DFT-HSE06 predicts that SrPbTi6O14 (strontium lead titanium oxide) [Pm] has a computed bandgap of 3.1 eV.

DFT-HSE06 predicts that a Bi-for-Ti substitution in Ti6N2O [P-31m] (5.56% Bi) has an electronic DOS in a window of about ±0.4 eV centered on the Fermi energy of 0.354 states/eV per atom.

HSEsol gives beta-B3Si a computed width of the largest electronic gap close to EF of 2.110 eV and a computed electronic gap between occupied and empty levels of 2.110 eV. Experiment gives B3Si (Imma) a band gap of 2.0 eV (diffuse reflectance).

r²SCAN+D3(BJ)-ATM gives Sb substituting for Se (next to 1 Mo and 2 Ti) in a sheet of Ti2ZrMoSe8 (1 in 16) (remark: doubtful) a work function φ of 5.5 eV.